Computed values

Formula & Symmetry & Theory & Bulk modulus K [GPa] & lab value \\
\hline
La2Hg3O6 & R-3c & r2SCAN & 63 & - \\
Ba3GaN3 & P63/m & r²SCAN+rVV10 & 51 & - \\
γ-CuBr & F-43m & r²SCAN+rVV10 & 54 & bulk modulus = 38.7 GPa \\
InSn4Bi & C2/m & r²SCAN+rVV10 & 38 & - \\
Fe4Ti2O9 & P1 & r²SCAN+U & 191 & - \\
Ti2Te & Pnma & PBEsol & 118 & - \\
pyrochlore Tb2Ti2O7 & - & r2SCAN & 208 & bulk modulus = 199 GPa (high-pressure X-ray diffraction) \\
AgIr2O6 & P-31m & r2SCAN & 97 & - \\
BaSr2In6O12 & P-6 & r2SCAN & 143 & - \\
CaMgTi2O6 & R3 & r2SCAN & 159 & - \\
CaIn2P2 & P63/mmc & r2SCAN & 60 & - \\
PbZrO3 & R-3 & r²SCAN+rVV10 & 51 & PbZrO3 (Pbam): bulk modulus = 102 GPa \\